Nb3Ga2 (P4/mbm, no. 127) | DFT (PBE) | formation energy: -0.4 eV/atom
NbNBr (P3m1, no. 156) | DFT-LDA (remark: doubtful: it includes the strain energy of another functional's geometry) | formation energy: -1.2 eV/atom
VMo3Te8 (Pm, no. 6) | vdW-DF-cx (remark: doubtful: it includes the strain energy of another functional's geometry) | formation energy: -0.3 eV/atom
KNi2Se2 (I4/mmm, no. 139) | DFT (PBEsol) | formation energy: -0.5 eV/atom
Ta2Nb4N3 (C2/m) | DFT (PBEsol) | formation energy: -1.1 eV/atom
In3GaAl2As6 (Pm, no. 6) | PBE+D3 (remark: doubtful: it includes the strain energy of another functional's geometry) | formation energy: -0.3 eV/atom
CuSn4 (Ccce) | DFT (PBEsol) | formation energy: 0.0 eV/atom
β-quartz GeO2 | r²SCAN+D3(BJ) (remark: doubtful: it includes the strain energy of another functional's geometry) | formation energy: -1.6 eV/atom; vs measured: GeO2 (amorphous): formation enthalpy -128.4 kcal/mol (298 K)
Hf3AlN (Cmcm, no. 63) | DFT (PBEsol) | formation energy: -1.1 eV/atom
CuGaI4 (C2/m, no. 12) | vdW-DF-cx | formation energy: -0.7 eV/atom
ilmenite-type LiNbO3 | r2SCAN meta-GGA | formation energy: -2.8 eV/atom; vs measured: LiNbO3 (rhombohedral, R3c): formation enthalpy -1342 kJ/mol (powder, 298 K, oxide melt solution calorimetry with thermochemical cycle)
CdP2SnS6 (R-3, no. 148) | r2SCAN meta-GGA (remark: doubtful: it includes the strain energy of another functional's geometry) | formation energy: -0.4 eV/atom
ordered CdSe0.5S0.25Te0.25 (Pm, no. 6) | DFT-LDA | formation energy: -0.5 eV/atom
Cd2Zn4S3TeSe2 (Cm) | DFT (PBE) | formation energy: -0.6 eV/atom
ordered Mo0.75W0.25O3 (Im-3m, no. 229) | RPBE (remark: doubtful: it includes the strain energy of another functional's geometry) | formation energy: -1.8 eV/atom
Cd2HgSeTe2 (P3m1) | rSCAN (remark: doubtful: it includes the strain energy of another functional's geometry) | formation energy: -0.5 eV/atom